YPbPI₂ (space group P-6m2); r²SCAN (remark: doubtful: it includes the strain energy of another functional's geometry); formation energy -0.73 eV/atom
W-Ru compound W₃Ru (space group Pm-3n); GGA-PBE; volume 15.5 Å³/atom
indium gallium aluminum arsenide In₂GaAlAs₄ (space group Cm), on the lattice of In2GaAlP4; GGA-PBEsol (remark: without LO-TO splitting); highest zone-center phonon frequency 402 cm-1
Hf₂GeSiO₈ (space group Pm); GGA-PBE; hole mass (harmonic mean over directions) 1.806 m_e
LiGaO₂ (lithium gallate) (space group P4/mmm), -0.8% uniaxial strain along [001]; DFT-LDA; lattice constant a 2.916 Å; lattice constant c 3.739 Å; density 5.674 g/cm³; mean distance to the nearest neighbour 1.870 Å; shortest distance from Li to its first shell of neighbours 1.870 Å; longest distance from Li to its first shell of neighbours 2.062 Å; vs measured: unstrained LiGaO2 (orthorhombic, class 2mm, Pna21): density = 4.19 g/cm³
silver boride AgB (space group P6₃/mmc); r²SCAN; volume 12.9 Å³/atom
magnesium tin zinc oxide MgSn₂ZnO₄ (space group P4mm); HSE06@PBE; computed smallest direct gap 2.112 eV
Al2NP (space group R3m), +1% uniaxial strain along [11-20]; DFT-LDA; energy relative to the unstrained cell 0.501 meV/atom; uniaxial stress, positive in tension 1.239 GPa
Ta2Nb2AsP3 (space group C2); PET-MAD-S 1.6 (machine-learned potential); bulk modulus 168 GPa
body-centered cubic platinum; GGA-PBEsol; volume 15.2 Å³/atom; vs measured: Pt (Fm-3m): volume = 15.08 Å³/atom (diffraction)
gallium aluminum nitride GaAl₂N₃ (space group Pmmn); MACE-MPA-0 (machine-learned potential); formation energy -0.84 eV/atom
AlH₂F (space group P4/mmm); SCAN; formation energy -1.31 eV/atom
CuInSe2 (space group C2/m); GGA-PBE; mean distance from the Se site to its 6 nearest neighbours 2.763 Å
cadmium mercury zinc sulfide CdHgZn₂S₄ (space group Cm); TPSS; hole mass (harmonic mean over directions) 0.319 m_e
Rh-Al compound RhAl₃ (space group Pm-3m); revTPSS; volume 14.2 Å³/atom
ordered MgSe₀.₂₅Te₀.₇₅ (space group P-4m2); MACE-MPA-0 (machine-learned potential); volume 32.3 Å³/atom
Pd-Co compound PdCo₃ (space group R-3m), -1.5% biaxial strain in the (0001) plane; GGA-PBEsol; density of states within about 0.2 eV of the Fermi level 1.124 states/eV per atom; mean Fermi velocity 2.958 10⁵ m/s; spin polarisation near the Fermi level -70.01 %; largest spin moment on one atom 1.748 μB
CoP₂O₆ (cobalt metaphosphate) (space group C2/c); GGA-PBE; net magnetic moment 0.33 μB/atom
europium tin nitride EuSnN₂ (space group P3m1), +0.8% biaxial strain in the (0001) plane; MACE-MPA-0 (machine-learned potential); energy relative to the unstrained cell 0.168 meV/atom; mean in-plane stress, positive in tension 0.223 GPa
WSeS (tungsten sulfoselenide) (space group P-3m1), +2.4% uniaxial strain along [1-100]; GFN1-xTB (tight binding); volume 18.2 Å³/atom
magnesium zinc oxide MgZn₂O₃ (space group P3m1); r²SCAN; hole mass (harmonic mean over directions) 0.946 m_e
HgZnSSe (space group R3m); GGA-PBE (remark: without LO-TO splitting); highest zone-center phonon frequency 276 cm-1
barium titanium tin oxide Ba₃Ti₂SnO₉ (space group Cmmm), +1.2% uniaxial strain along [100]; r²SCAN; lattice constant a 5.777 Å; lattice constant b 17.09 Å; lattice constant c 4.035 Å; density 6.423 g/cm³; mean distance to the nearest neighbour 2.157 Å; shortest distance from Ba to its first shell of neighbours 2.769 Å
Fe-Ni compound Fe₅Ni₃ (space group C2); GGA-PBEsol; lattice constant a 4.868 Å; lattice constant b 14.71 Å; lattice constant c 2.443 Å; density 8.674 g/cm³; mean distance to the nearest neighbour 2.416 Å; β of the conventional cell 94.52 °